C22H12S2 in P21, +3% shear strain between [010] and [100] by HSE06+D3(BJ) (remark: doubtful: the cells may differ in a second way, such as a distortion that only some of them made, so their differences needn't come from the stated change) => mean electron effective mass 1.42 m_e
PtNbZr2S8 in Imm2 by optPBE-vdW (remark: doubtful: it includes the strain energy of another functional's geometry) => formation energy -1.10 eV/atom
Ac2MnO4 in I4/mmm by SevenNet-0 (machine-learned potential) => lowest optical phonon at the zone centre (negative if imaginary) -60.31 cm⁻¹
MnSc4CuSe8 in R3m by PET-OMat-S (machine-learned potential) => shear modulus (Hill average) 15.01 GPa, Young's modulus (Hill average) 41.52 GPa, elastic constant C11 88.96 GPa, elastic constant C12 51.70 GPa, elastic constant C13 41.92 GPa, elastic constant C33 86.07 GPa
RuFeZrSr3O9 in P3m1 by MACE-MPA-0 (machine-learned potential) => volume 13.3 Å³/atom
NaLiB2C2 in P-6m2, +2% uniaxial strain along [0001] by DFT-PBEsol => mean electron effective mass 1.07 m_e
PdFeB2 in Imma, spins alternating (100) planes by DFT-PBEsol => volume 8.9 Å³/atom
MoHfTi2C4 in C2/m, +1.5% biaxial strain in the (001) plane, other dimensions held by DFT-r2SCAN => density of states within about 0.2 eV of the Fermi level 0.329 states/eV per atom, energy relative to the unstrained cell 10.00 meV/atom, mean in-plane stress, positive in tension 9.605 GPa
MnIn3Mg2S8 in R-3m, at 1 GPa by DFT-r2SCAN => lattice constant a 7.550 Å, lattice constant c 18.24 Å, density 3.898 g/cm³, mean distance to the nearest neighbour 2.476 Å, shortest distance from S to its first shell of neighbours 2.423 Å, longest distance from S to its first shell of neighbours 2.614 Å
NiPt8 in I4/mmm by DFT-PBEsol => volume 14.6 Å³/atom
VTi2WO8 in P2/m by DFT-r2SCAN => density of states within about 0.4 eV of the Fermi level 0.324 states/eV per atom, spin polarisation near the Fermi level 31.24 %, largest spin moment on one atom 1.716 μB
LuMnRuGe2 in I-4m2 by MS-PBEl => theoretical band gap 0.00 eV
Sn7Ge2Si5 in R3m by DFT-r2SCAN => lattice constant a 4.266 Å, lattice constant c 73.55 Å, density 4.798 g/cm³, mean distance to the nearest neighbour 2.545 Å
IrLa2CaO6 in R-3 by MACE-MPA-0 (machine-learned potential) => volume 14.1 Å³/atom
Co2Sn in P63/mmc, on the lattice of Co2Ge by LAK => net magnetic moment 0.57 μB/atom; vs experimental value: unstrained Co2Sn (P63/mmc): saturation moment per atom 0.2667 μB (polycrystal, 10 K, magnetometry)
CoRb3H6 in Fm-3m by DFT-HSE06 => theoretical band gap 4.46 eV
SnPd2La2 in P4/mbm, on the lattice of U2Pd2Sn by PBEsol+SOC => density of states within about 0.2 eV of the Fermi level 0.615 states/eV per atom
BaMoS4 in I41/a, +0.8% biaxial strain in the (001) plane by DFT-HSE06 => volume 28.8 Å³/atom
kesterite SnZnCu2S4, at 8 GPa by mTASK => theoretical band gap 1.41 eV
Co2IrZr3 in P-3m1, on the lattice of Ti3IrCo2 by DFT-r2SCAN => theoretical band gap 0.00 eV
NiRh2Mo3 in P-6m2 by PET-OMat-S (machine-learned potential) => bulk modulus 226 GPa
In5Cu3Ni2 in P3m1 by DFT-PBEsol => formation energy 0.15 eV/atom
BiLuLa3Sb3 in Amm2, +1.5% biaxial strain in the (001) plane by PET-OMAD-S (machine-learned potential) (remark: doubtful: it relaxed to a cell whose proportions differ from the given one's by over 8%) => volume 33.4 Å³/atom
NbB3 in R-3m by TM => theoretical band gap 0.00 eV
AuAg in I41/amd, started as I41/amd by WC => density of states within about 0.2 eV of the Fermi level 0.261 states/eV per atom, mean Fermi velocity 12.20 10⁵ m/s
D019 Co3Mo in P63/mmc, -0.5% biaxial strain in the (0001) plane by DFT-PBEsol => strain normal to the (0001) plane 0.313 %
Ta8Ge in I4/mmm by HISS => theoretical band gap 0.00 eV
AlSc3O in Pm-3m, -1.5% biaxial strain in the (111) plane by MACE-MPA-0 (machine-learned potential) => volume 16.6 Å³/atom
ZnBaNaSb in F-43m by DFT-HSE06 => formation energy -0.55 eV/atom
Fe5Ga2Al in I4/mmm, spins ferromagnetic by DFT-PBEsol => volume 11.5 Å³/atom
Ni2Sn3 in P-3m1 by DFT-HSE06 (remark: doubtful: it includes the strain energy of another functional's geometry) => formation energy -0.09 eV/atom
CrPd4Au3 in I4/mmm by DFT-PBEsol => formation energy -0.07 eV/atom